Calculations on BiCaSe$_{4}$Y (Pnma) with DFT-HSE06 yield a volume of 27.6 Å³ per atom.
With r²SCAN+U, we obtain for Al$_{3}$Ca$_{8}$Fe$_{5}$O$_{20}$ (P1) a volume of 11.9 Å³ per atom.
Calculations on AsPdSe (P2$_{1}$3) with revTPSS yield a volume of 18.9 Å³ per atom. As measured, it has a volume of 18.87 Å³/atom (diffraction).
Calculations on GeLaZn$_{3}$ (I4mm) with DFT-r2SCAN yield a volume of 19.3 Å³ per atom.
With DFT-r2SCAN, we obtain for half-Heusler BiCuMg a volume of 21.4 Å³ per atom.
Calculations on CCr$_{3}$V$_{3}$ (Fd-3m) with DFT-r2SCAN yield a volume of 11.4 Å³ per atom.
With DFT-r2SCAN, we obtain for pyrochlore manganese pyroantimonate a volume of 11.9 Å³ per atom. As measured, Mn2Sb2O7 (P3121) has a volume of 11.80 Å³/atom (diffraction).
With DFT-r2SCAN, we obtain for Al$_{2}$C$_{3}$Zr$_{5}$ (R-3m) a volume of 16.6 Å³ per atom.
Calculations on ErGaO3 (P63cm) with DFT-r2SCAN yield a volume of 12.0 Å³ per atom.
Calculations on NY$_{2}$Zr (Immm) with DFT-r2SCAN yield a volume of 22.4 Å³ per atom.
With r²SCAN+rVV10, we obtain for BaBi$_{2}$Li$_{2}$ (P4/nmm) a volume of 27.8 Å³ per atom.
With vdW-DF3-opt2, we obtain for Ca$_{3}$Cu$_{2}$P$_{4}$Pb$_{2}$ (R-3m) a volume of 22.1 Å³ per atom.
With DFT-r2SCAN, we obtain for Dy$_{4}$LiSe$_{5}$ (I4/m) a volume of 23.2 Å³ per atom.
Calculations on MgO$_{16}$S$_{16}$Zn$_{31}$ (C2) with r²SCANh yield a volume of 15.2 Å³ per atom.
With r²SCAN+rVV10, we obtain for GeIn$_{4}$La$_{3}$ (I4/mcm) a volume of 28.2 Å³ per atom.
Calculations on Ni$_{2}$Si$_{3}$ (Pnma) with DFT-r2SCAN yield a volume of 12.9 Å³ per atom.
With r²SCAN+U, we obtain for CeCr(BO3)2 (R-3) a volume of 10.9 Å³ per atom.
With r²SCAN+D4, we obtain for SbTe2 (P-3m1) a volume of 32.1 Å³ per atom.
Calculations on HScSn (Cmcm) with DFT-r2SCAN yield a volume of 16.3 Å³ per atom.
With DFT-r2SCAN, we obtain for Se$_{6}$Tl$_{2}$Zr$_{3}$ (C2/m) a volume of 27.5 Å³ per atom.
With DFT-r2SCAN, we obtain for Cd$_{2}$HgSr (Cmcm) a volume of 26.5 Å³ per atom.
With DFT-r2SCAN, we obtain for Ga$_{5}$Pr$_{2}$Pt$_{3}$ (Ibam) a volume of 19.1 Å³ per atom.
Calculations on BaGaGe (P63/mmc) with DFT-r2SCAN yield a volume of 27.9 Å³ per atom.
With DFT-r2SCAN, we obtain for Bi$_{2}$InNbO$_{7}$ (Imma) a volume of 13.8 Å³ per atom.